DFT results

Crystal; Space group; Theory; Result; experiment
O8RbScSe2; P-3, No. 147; r²SCAN shifted to the HSE06 gap; "long-wavelength refractive index 1.66; high-frequency dielectric constant 2.75; refractive index at 589 nm 1.68; Δn(λ → ∞) 0.011; birefringence value (Δn) at λ = 589 nm 0.011; νd 50"; -
Tl6BrCl5; C2/m; r²SCAN+rVV10 shifted to the HSE06 gap; "long-wavelength refractive index 2.11; high-frequency dielectric constant 4.47; refractive index at 589 nm 2.22; Δn(λ → ∞) 0.004; birefringence value (Δn) at λ = 589 nm 0.003; νd 13"; -
TiVBr6; P-31m; r²SCAN+U+rVV10 shifted to the HSE06 gap; "long-wavelength refractive index 2.38; high-frequency dielectric constant 5.69; Δn(λ → ∞) 0.654; birefringence value (Δn) at λ = 589 nm 2.046; direct-transition absorption onset at α = 1 × 10⁴ cm⁻¹ 1.45 eV; calculated absorption onset energy minus bandgap 0.01 eV"; -
ordered Mg0.5Zn0.5Se; P3m1, No. 156; r²SCAN shifted to the HSE06 gap; "long-wavelength refractive index 2.46; high-frequency dielectric constant 6.05; refractive index at 589 nm 2.64; Δn(λ → ∞) 0.048; birefringence value (Δn) at λ = 589 nm 0.058; direct-transition absorption onset at α = 1 × 10⁴ cm⁻¹ 2.38 eV"; -
α-nitrogen (N); -; r²SCAN+rVV10 shifted to the HSE06 gap; "long-wavelength refractive index 1.35; high-frequency dielectric constant 1.82; refractive index at 589 nm 1.36; νd 81; direct-transition absorption onset at α = 1 × 10⁴ cm⁻¹ 9.97 eV; calculated absorption onset energy minus bandgap 0.33 eV"; "electronic permittivity 1.51 (11 K, THz pulsed spectroscopy and FTIR); N2 (Pa-3): refractive index 1.21 (film, at 632.8 nm, 20 K, double-laser interferometry during growth)"
NiO6PtY2; P2_1/c, No. 14; r²SCAN+U shifted to the HSE06 gap; "long-wavelength refractive index 2.25; high-frequency dielectric constant 5.06; refractive index at 589 nm 2.33; Δn(λ → ∞) 0.064; birefringence value (Δn) at λ = 589 nm 0.072; νd 22"; -
Sc3SnS6; R-3; r²SCAN shifted to the HSE06 gap; "long-wavelength refractive index 2.93; high-frequency dielectric constant 8.61; refractive index at 589 nm 3.13; Δn(λ → ∞) 0.279; birefringence value (Δn) at λ = 589 nm 0.599; direct-transition absorption onset at α = 1 × 10⁴ cm⁻¹ 1.02 eV"; -
TlCaTiBr6; C2/c; r²SCAN+U+rVV10 shifted to the HSE06 gap; "long-wavelength refractive index 1.93; high-frequency dielectric constant 3.71; refractive index at 589 nm 2.00; Δn(λ → ∞) 0.023; birefringence value (Δn) at λ = 589 nm 0.030; direct-transition absorption onset at α = 1 × 10⁴ cm⁻¹ 2.61 eV"; -